Simulation summary

Formula, Space group, experiment, Theory, Remark, Computed VBM–CBM gap [eV]
V2CSe2, R-3m, -, DFT-HSE06, -, 0.00
HeZn6O6, Pm-3, -, DFT-HSE06, -, 3.06
In2UBr4F2, C2/m, -, DFT-HSE06, -, 3.25
Cs2ZnOs(CN)6, Fm-3m, -, DFT-HSE06, -, 5.44
Bi2AmO4I, P4/mmm, -, DFT-HSE06, -, 1.69
RbIn2NpCl6, R3, -, DFT-HSE06, -, 3.56
PdRhVS4, Imma, -, DFT-HSE06, -, 0.00
CsNaVSe3, Cmcm, -, DFT-HSE06, -, 1.50
La2CoGaO6, R-3, -, DFT-HSE06, -, 3.68
C10H8O4, P-1, -, r2SCAN+rVV10, -, 2.52
TiVPd14, P4/mmm, -, DFT-r2SCAN, -, 0.00
C18H17ClFNOS, P21, -, DFT-HSE06, -, 3.87
Pt(SO4)2, C2/m, -, DFT-HSE06, -, 3.63
KGaH3BP2O10, C2/c, -, DFT-HSE06, -, 7.13
Rb2SrP4O12, I-4, -, DFT-HSE06, -, 7.56
La3CuAg2, P4/mmm, -, DFT-r2SCAN, -, 0.00
Ba6RhP2Cl3, C2/m, -, DFT-HSE06, -, 2.01
La6RuSb2, P-62m, -, r2SCAN+rVV10, -, 0.00
α-HfNI, -, -, DFT-HSE06, -, 2.62
Li2CeNpSe4, P2/m, -, DFT-HSE06, -, 1.37
AuGaTe3, P-1, -, r2SCAN+rVV10, -, 0.00
PbMo2O5(SeO3)2, P-1, -, r2SCAN+rVV10, -, 2.43
BaAg6Te4, Cm, -, DFT-HSE06, -, 0.65
Ba3BiN, P63/mmc, -, DFT-HSE06, -, 1.41
LiRhS2, P-3m1, -, DFT-HSE06, -, 1.95
ScVO4, P21/c, "ScVO4 (I41/amd): optical gap = 3.49 eV (77 K, lowest band of the luminescence excitation spectrum)", DFT-HSE06, -, 2.20
BiAlO3, R3m, -, DFT-HSE06, -, 4.04
MnGe2, C2/m, -, DFT-r2SCAN, -, 0.00
V2IrAl, F-43m, -, DFT-HSE06, -, 0.00
LiScTeS4, Imma, -, DFT-HSE06, -, 1.25
α-Nd2S3, -, Nd2S3 (phase not stated): band gap = 2.7 eV, DFT-HSE06, 4f levels left out, 1.53
Tl3Bi3ZrTe8, R-3m, -, r2SCAN+rVV10, -, 0.83